First-principles data

DFT (PBE) gives BaPbOS (R3m, no. 160) a lattice constant a of 4.119 Å, a lattice constant c of 20.47 Å, a density of 6.503 g/cm³, a mean distance to the nearest neighbour of 2.769 Å, a shortest distance from Pb to its first shell of neighbours of 2.879 Å and a longest distance from Pb to its first shell of neighbours of 2.953 Å.
In the lab, TiCo3 (Pm-3m) shows a = 3.614 Å (cubic). DFT (PBE) gives L12 TiCo3 (Pm-3m, no. 221) a lattice constant a of 3.602 Å, a density of 7.986 g/cm³ and a mean distance to the nearest neighbour of 2.547 Å.
DFT (LDA) predicts that TiTaCo6 (P4/mmm) has a lattice constant a of 3.531 Å, a lattice constant c of 7.031 Å, a density of 11.04 g/cm³ and a mean distance to the nearest neighbour of 2.474 Å.
PBE+U predicts that MnCo2P2O8 (P21/c, no. 14) has a lattice constant a of 5.248 Å, a lattice constant b of 6.665 Å, a lattice constant c of 9.905 Å and a β of the conventional cell of 117.0 °.
DFT (PBEsol) gives Ta2W3Ge5Si5 (Cm) (-2.4% uniaxial strain along [010]) a lattice constant a of 8.143 Å, a lattice constant b of 4.533 Å, a lattice constant c of 12.28 Å, a density of 11.00 g/cm³, a mean distance to the nearest neighbour of 2.629 Å and a shortest distance from Ta to its first shell of neighbours of 2.625 Å.
In the lab, unstrained KSrCO3F (P-6m2) shows a = 5.26, c = 4.696 Å. DFT (PBEsol) gives KSrCO3F (P-6m2) (-0.75% uniaxial strain along [0001]) a lattice constant a of 5.243 Å, a lattice constant c of 4.660 Å, a density of 3.079 g/cm³, a mean distance to the nearest neighbour of 1.822 Å, a shortest distance from O to its first shell of neighbours of 1.298 Å and a longest distance from O to its first shell of neighbours of 1.298 Å.
DFT (PBEsol) predicts that Ta2Nb2WC5 (R-3m, no. 166) (-2% equibiaxial strain in (0001)) has a lattice constant a of 3.067 Å, a lattice constant c of 38.91 Å, a density of 12.45 g/cm³, a mean distance to the nearest neighbour of 2.185 Å, a shortest distance from Nb to its first shell of neighbours of 2.203 Å and a longest distance from Nb to its first shell of neighbours of 2.211 Å.
DFT (LDA) gives ordered Zr0.25Hf0.75Si (Pm, no. 6) (at a pressure of 2 GPa) a lattice constant a of 5.171 Å, a lattice constant b of 3.720 Å, a lattice constant c of 6.785 Å, a density of 9.403 g/cm³, a mean distance to the nearest neighbour of 2.547 Å and a mean distance from the Hf site to its 7 nearest neighbours of 2.712 Å.
DFT (PBEsol) gives SbTiO3 (Pm-3m, no. 221) (at a pressure of 4 GPa) a lattice constant a of 3.871 Å, a density of 6.228 g/cm³, a mean distance to the nearest neighbour of 2.096 Å and a mean distance from the Sb site to its 12 nearest neighbours of 2.738 Å.
DFT (PBEsol) predicts that Sc5GaN6 (P4/mmm, no. 123) has a lattice constant a of 3.146 Å, a lattice constant c of 13.28 Å, a density of 4.783 g/cm³, a mean distance to the nearest neighbour of 2.186 Å, a shortest distance from N to its first shell of neighbours of 2.142 Å and a longest distance from N to its first shell of neighbours of 2.259 Å.
DFT (PBE) predicts that ordered In0.625Ga0.375N (P-4, no. 81) (+1% equibiaxial strain in (001)) has a lattice constant a of 4.921 Å, a lattice constant c of 9.540 Å, a density of 6.435 g/cm³, a mean distance to the nearest neighbour of 2.051 Å, a shortest distance from In to its first shell of neighbours of 2.168 Å and a longest distance from In to its first shell of neighbours of 2.195 Å.
DFT (PBE) gives BaSr2MgGe2O8 (P-3m1, no. 164) (-1.5% equibiaxial strain in (0001)) a lattice constant a of 5.599 Å, a lattice constant c of 7.230 Å, a density of 5.162 g/cm³, a mean distance to the nearest neighbour of 1.948 Å, a shortest distance from Ba to its first shell of neighbours of 2.847 Å and a longest distance from Ba to its first shell of neighbours of 2.847 Å.
DFT (LDA) predicts that RbC8 (P6/mmm, no. 191) (+1% [0001] uniaxial strain) has a lattice constant a of 4.932 Å, a lattice constant c of 5.564 Å, a density of 2.571 g/cm³, a mean distance to the nearest neighbour of 1.613 Å, a shortest distance from C to its first shell of neighbours of 1.423 Å and a longest distance from C to its first shell of neighbours of 1.424 Å.
DFT (PBE) predicts that ordered Ga1.5Al0.5O3 (R3, no. 146) (-1.5% equibiaxial strain in (0001)) has a lattice constant a of 4.926 Å, a lattice constant c of 13.64 Å, a density of 5.772 g/cm³, a mean distance to the nearest neighbour of 1.911 Å, a shortest distance from O to its first shell of neighbours of 1.881 Å and a longest distance from O to its first shell of neighbours of 2.115 Å.
DFT (PBE) gives Ca4Ni4Ge3 (Cmcm, no. 63) a lattice constant a of 4.175 Å, a lattice constant b of 10.41 Å and a lattice constant c of 19.82 Å.
DFT (PBEsol) gives Ti2CoCu (P4/mmm, no. 123) a lattice constant a of 2.931 Å, a lattice constant c of 6.194 Å, a density of 6.808 g/cm³ and a mean distance to the nearest neighbour of 2.565 Å.
DFT (PBEsol) gives GeSb2SeTe3 (Imm2) a lattice constant a of 5.884 Å, a lattice constant b of 6.009 Å, a lattice constant c of 11.90 Å, a density of 6.139 g/cm³ and a mean distance to the nearest neighbour of 2.781 Å.
Experimentally, Fe3O4 (magnetite, Fd-3m) at ambient pressure has a density of 5.1 g/cm³ (296 K). Experimentally, Fe3O4 (spinel, Fd-3m) at ambient pressure has a = 8.41 Å (X-ray diffraction). DFT (PBEsol) predicts that Fe3O4 (Fd-3m, no. 227) (at a pressure of 8 GPa) has a lattice constant a of 8.157 Å, a density of 5.667 g/cm³ and a mean distance to the nearest neighbour of 1.879 Å.
DFT (PBEsol) predicts that GaAl2As3 (Imm2, no. 44) (+2% equibiaxial strain in (001)) has a lattice constant a of 4.104 Å, a lattice constant b of 12.31 Å, a lattice constant c of 5.568 Å, a density of 4.115 g/cm³, a mean distance to the nearest neighbour of 2.477 Å and a shortest distance from As to its first shell of neighbours of 2.476 Å.
DFT (r2SCAN) gives Cu5NiSn2 (Amm2, no. 38) (-1% equibiaxial strain in (010)) a lattice constant a of 4.233 Å, a lattice constant b of 5.467 Å, a lattice constant c of 9.475 Å, a density of 9.295 g/cm³, a mean distance to the nearest neighbour of 2.577 Å and a shortest distance from Cu to its first shell of neighbours of 2.532 Å.
DFT (PBE) predicts that LaGdO3 (P3m1) (-2% biaxial strain in the (0001) plane) has a lattice constant a of 3.769 Å, a lattice constant c of 6.209 Å, a density of 7.481 g/cm³, a mean distance to the nearest neighbour of 2.349 Å, a shortest distance from La to its first shell of neighbours of 2.326 Å and a longest distance from La to its first shell of neighbours of 2.621 Å.
When BaAg2SnSe4 (I222) is measured, a = 7.115, b = 7.499, c = 8.338 Å (298 K, diffraction, on the paper's own axes). When unstrained BaAg2SnSe4 (orthorhombic, I222) is measured, the density is 5.88 g/cm³ (X-ray density). DFT (PBE) predicts that BaAg2SnSe4 (I222) (-3% uniaxial strain along [001]) has a lattice constant a of 7.169 Å, a lattice constant b of 7.829 Å, a lattice constant c of 8.314 Å, a density of 5.606 g/cm³, a mean distance to the nearest neighbour of 2.672 Å and a shortest distance from Ag to its first shell of neighbours of 2.566 Å.
DFT (PBE) gives ordered Sn0.5Ge0.5Se (R-3m, no. 166) (+3% equibiaxial strain in (11-20)) a lattice constant a of 4.209 Å, a lattice constant c of 20.95 Å, a density of 5.549 g/cm³, a mean distance to the nearest neighbour of 2.910 Å, a shortest distance from Ge to its first shell of neighbours of 2.873 Å and a longest distance from Ge to its first shell of neighbours of 2.948 Å.
DFT (PBE) gives Sr2HfSnO6 (P4/mmm, no. 123) a lattice constant a of 4.135 Å, a lattice constant c of 8.211 Å, a density of 6.725 g/cm³, a mean distance to the nearest neighbour of 2.226 Å, a shortest distance from Hf to its first shell of neighbours of 2.060 Å and a longest distance from Hf to its first shell of neighbours of 2.067 Å.